Computed values

| formula | space group | experiment | theory | result |
|---|---|---|---|---|
| calcium iodide | No. 58 | CaI2 (P-3m1): formation enthalpy -535.9 kJ/mol, or -1.851 eV/atom (298 K) | r2SCAN+rVV10 | enthalpy of formation -1.8 eV atom⁻¹ |
| K2NaPO4 | No. 121 | - | r2SCAN+rVV10 | enthalpy of formation -2.3 eV atom⁻¹ |
| cesium hydrosulfide | No. 129 | - | r2SCAN | theoretical density 3.43 g/cc; energy relative to the most stable decomposition products 18 meV/atom; atomization energy per atom 2.91 eV atom⁻¹ |
| BaIn2O4 | No. 227 | BaIn2O4 (P21/c): volume 14.68 Å³/atom (diffraction) | PBEsol | atomic volume 16 A^3/atom |